DFT results

Formula, Space group, System, Functional, Remark, Result, measured
Ge2As2Te5, P-3m1, "Re substituting for Ge, 12.5% Re", HSE06 hybrid DFT, doubtful, net μ_spin per cell 1 μ_B; highest spin magnetic moment among all atomic sites 0.780 μ_B, -
CuAg3Cd2Ge2S2Te6, P1, -, DFT (PBEsol), -, Cu2CdGeSTe3–Ag2CdGeSTe3 mixing energy (Cm endmembers as reference) 2.205 meV atom⁻¹, -
cubic Laves phase LaRh2, -, "substitutional cobalt on the rhodium site (Co_Rh), substitution level 1/16", OFR2, -, electronic density of states near the Fermi level (within about 0.4 eV) 0.809 states/eV per atom, -
BiSb3Se6, P2_1/m, -, MS1, -, m_e* 0.19 mₑ, -
Cd3O2S, Cc, "(010) surface, film 5.7 angstroms in thickness", r2SCAN meta-GGA, -, specific surface energy 0.6 J m-2, -
La3In2Ga, P-3m1, "(10-10) surface, film 18.8 angstroms in thickness", DFT-LDA, -, calculated E_gap 0.0 eV, -
HfIrAl2, Cmcm, "(010) surface, film 19.1 angstroms in thickness", DFT (PBEsol), -, specific surface energy 2.0 J m-2, -
Sr2Zn2BiAsF2, Imma, -, SevenNet-0 (machine-learned potential), doubtful: the cell is unstable against strain in DFT, G_VRH 12.30 GPa; VRH-averaged elastic modulus E 33.97 GPa; isotropic Poisson ratio (VRH) 0.380; aggregate compressional wave velocity V_P 3.282 km/s; polycrystalline transverse sound velocity 1.442 km/s; Debye temperature derived from elastic moduli 172.9 K, -
monoclinic 1T'-WTe2, -, "nanosheet, 1L nanosheet", optB88-vdW, -, vacuum work function 4.5 eV, "WTe2 (Pmn21): work function 4.9 eV ((001) face, laser ARPES)"
MgPt2Al, P4/mmm, "neutral platinum-on-aluminum antisite (Pt_Al), simulation box of 32 atoms", HSE06 hybrid DFT, -, electronic density of states near the Fermi level (within about 0.4 eV) 0.194 states/eV per atom, -
SrBe2P2, I4/mmm, "neutral phosphorus-site vacancy (V_P), 25-atom supercell, elemental reference states", DFT (PBEsol), -, formation energy 3.0 eV, -
Ni3Fe, P6_3/mmc, -, HSE06 hybrid DFT, -, highest spin magnetic moment among all atomic sites 3.460 μ_B, "Ni3Fe (Cu3Au type, Pm-3m): ordered moment 2.99 μB (for Fe, ordered state)"
RhAl8, I4/mmm, "(100) surface, film 12.6 angstroms in thickness", DFT (PBEsol), -, specific surface energy 1.2 J m-2, -
Ba2Sc2O5, Pbam, "substitutional phosphorus on the oxygen site (P_O) (site 2 of 3), substitution level 1/20", r2SCAN meta-GGA, -, net μ_spin per cell 1 μ_B; highest spin magnetic moment among all atomic sites 0.503 μ_B, -
Ta5W6Mo, Immm, -, DFT (PBEsol), -, electronic density of states near the Fermi level (within about 0.4 eV) 0.583 states/eV per atom, -
stannite-type Cu2ZnSnS4, -, -, HSE06 hybrid DFT, -, calculated largest energy gap near the Fermi level 1.176 eV; calculated HOMO-LUMO energy gap ΔE_HL 1.176 eV, -
Cs2Rb2K4PdPt3Te8, P1, -, HSE06 hybrid DFT, -, average volume per atom 35 Å³/atom, -
MnFeGa12, Amm2, "neutral Ga vacancy (next to 2 Fe and 9 Ga), 28-atom cell, from the pure elements", r2SCAN meta-GGA, -, formation energy 0.2 eV, -
ordered ZrTe0.25Se0.75, Pmm2, -, SevenNet-0 (machine-learned potential), doubtful: the cell and its end members may not have kept one structure, ZrTe–ZrSe mixing energy (Pnma endmembers as reference) 26.73 meV atom⁻¹, -
IrNi4Zn5, P4/mmm, -, DFT-LDA, -, electronic density of states near the Fermi level (within about 0.2 eV) 0.408 states/eV per atom, -
MgS, Cmc2_1, -, HSE06 hybrid DFT, -, G_VRH 20.99 GPa; VRH-averaged elastic modulus E 56.37 GPa; isotropic Poisson ratio (VRH) 0.343; aggregate compressional wave velocity V_P 6.515 km/s; polycrystalline transverse sound velocity 3.186 km/s; Debye temperature derived from elastic moduli 376.7 K, -
La3GaAl4O12, Cm, -, DSH, -, calculated E_gap 6.9 eV, -
Mg3ZnAl, C2/m, -, r2SCAN meta-GGA, -, a-axis lattice constant 10.43 Å; b 4.534 Å; c 8.442 Å; theoretical density 2.757 g/cm^3; average nearest-neighbor distance 2.743 Å; lattice angle β of the conventional cell 93.84 °, -
Y2Cu3Zn4Al, P-4m2, "substitutional silicon on the aluminum site (Si_Al), substitution level 1/4", r2SCAN meta-GGA, -, a-axis lattice constant 3.978 Å; c 10.68 Å; mean dopant-site bond length (CN = 8) 2.646 Å; ΔV/V (per-atom volumes) -0.427 %, -
Al3B3P4As2, Cm, "neutral Al vacancy (site 1 of 3), 48-atom cell", r2SCAN meta-GGA, -, calculated largest energy gap near the Fermi level 0.432 eV; calculated HOMO-LUMO energy gap ΔE_HL 0.000 eV, -
Ru4RhAl5, P4/mmm, "Au substituting for Ru (site 1 of 2), 1 in 16", r2SCAN meta-GGA, -, a-axis lattice constant 2.987 Å; c 14.94 Å; mean dopant-site bond length (CN = 8) 2.674 Å; ΔV/V (per-atom volumes) 0.686 %, -
CrO2F2, P21/c, "V substituting for Cr, 1 in 8", r2SCAN+rVV10, -, net μ_spin per cell 1 μ_B; highest spin magnetic moment among all atomic sites 0.619 μ_B, -
CaNi4O8, R-3m, "substitutional antimony on the nickel site (Sb_Ni) (site 1 of 2), Sb doping level: 25%", PBEsol+DMFT, -, long-time d-shell moment in the paramagnet (maximum over sites) 0.987 μ_B; maximum equal-time d-shell moment 1.349 μ_B, -
NaLi2Nb3Rh3In3, Imm2, -, DFT (PBEsol), -, polycrystalline transverse sound velocity 2.799 km/s; Debye temperature derived from elastic moduli 370.6 K, -
Sr3PtIn3Sn2, P31m, -, r2SCAN meta-GGA, -, a-axis lattice constant 7.816 Å; c 4.725 Å, -
Sc3Rh2In3, P-62m, -, r2SCAN meta-GGA, -, electronic density of states near the Fermi level (within about 0.4 eV) 0.585 states/eV per atom, -
NaSO2, P2/c, "(001) surface, film 11.5 angstroms in thickness", HSE06 hybrid DFT, -, calculated E_gap 0.0 eV, -